DFT results

Ba-Sc-Hg-Al compound BaScHg2Al2 (P-3m1) by DFT-PBEsol => volume per atom 24 Å3/atom
Ga4As3Sb (P-4m2) by r2SCAN+SOC => volume per atom 24 Å3/atom
ScInZnSe3 (scandium indium zinc selenide) (Cmcm) by r2SCAN0 => volume per atom 25 Å3/atom
BaCaAg2As2 (barium calcium silver arsenide) (P-3m1), -2% biaxial strain in the (11-20) plane by revPBE0+SOC => volume per atom 25 Å3/atom
ZrCo3B (zirconium cobalt boride) (Pm-3m) by DFT (LDA) => volume per atom 11 Å3/atom
CsRbCa2Sb2 (cesium rubidium calcium antimonide) (P4mm) by DFT (LDA) => volume per atom 39 Å3/atom
chalcopyrite magnesium germanium arsenide by MACE-MPA-0 (machine-learned potential) => volume per atom 26 Å3/atom
Nb-W-Mo compound Nb2WMo (P4/mmm) by DFT-PBEsol => volume per atom 16 Å3/atom
CsHSe3 (P21) by DFT-PBEsol => volume per atom 30 Å3/atom
InTe (indium monotelluride) (C2/m) by PBEsol+D3(BJ) => volume per atom 34 Å3/atom [observed: InTe (Fm-3m): volume 29.22 Å³/atom (diffraction)]
2H delafossite copper(I) aluminate by MACE-MPA-0+D3(BJ) (machine-learned potential) => volume per atom 10 Å3/atom [observed: volume 9.99 Å³/atom (diffraction)]
Hg4SSeTe2 (I-42m) by r2SCAN+D3(BJ)-ATM => volume per atom 31 Å3/atom
HfZrGe2Sb2 (Imma) by mBEEF => volume per atom 20 Å3/atom
Ca3Sn2Cu2As4 (calcium tin copper arsenide) (P-3m1) by PET-OMAD-S (machine-learned potential) => volume per atom 23 Å3/atom
Ca3Tl3SeS2Cl3 (Cm) by rVV10 => volume per atom 29 Å3/atom
Li-Mo-Os-Ga compound LiMoOsGa (F-43m) by mBEEF => volume per atom 13 Å3/atom